DFT results

* Pd2KSe3 [R-3m]: hybrid DFT (HSE06) calculated least direct gap 1.20 eV
* LuNaKF5 [P-1]: hybrid DFT (HSE06) calculated least direct gap 8.70 eV
* ZnCdO2 [I-42d]: hybrid DFT (HSE06) calculated least direct gap 1.47 eV, density 6.25 g/cm³, energy above competing phases 30 meV/atom
* InTe [Cmc21]: DFT (r2SCAN) calculated least direct gap 1.30 eV [lab value: InTe (tetragonal TlSe-type, I4/mcm): band gap 0.4 eV (77 K, scanning tunnelling spectroscopy)]
* K3SbSe3S [Cmc21]: hybrid DFT (HSE06) calculated least direct gap 2.52 eV
* AcK3I6 [R-3]: hybrid DFT (HSE06) calculated least direct gap 5.17 eV
* MgBa2P2 [Ibam]: hybrid DFT (HSE06) calculated least direct gap 1.26 eV
* AgSbF4 [C2221]: r2SCAN+rVV10 calculated least direct gap 3.56 eV
* SnGeCl4 [Amm2]: hybrid DFT (HSE06) calculated least direct gap 1.71 eV
* ZnNa2Br4 [Pnma]: hybrid DFT (HSE06) calculated least direct gap 5.13 eV
* Bi3LaO4S2 [P21]: hybrid DFT (HSE06) calculated least direct gap 2.95 eV
* Ba2TiSnO6 [Fm-3m]: hybrid DFT (HSE06) calculated least direct gap 4.54 eV